formula & symmetry & system & method & result & lab value \\
\hline
rock-salt RbI & - & - & DFT-PBEsol & length of lattice vector a 7.293 Å & a = 7.34 Å (298 K) \\
bixbyite In₂O₃ & - & r2SCAN-optimized structure & r2SCAN with independent particles and HSE06's gap, at 589 nm & index of refraction (n) 2.05; Δn 0.000 & refractive index = 2.08 (cubic, Tl2O3 type, at 589.3 nm) \\
Ru₃Ba₄O₁₀ & Cmce & - & LAK & local spin moment on Ru 1.32 μ_B & ordered moment = 1 μB (for Ru, roughly, the largest, on the Ru at the trimers' ends) \\
ZnCa₂Si₂O₇ & P-42₁m & - & PBE+D3 & average volume per atom 12.8 Å^3/atom & volume = 12.80 Å³/atom (diffraction) \\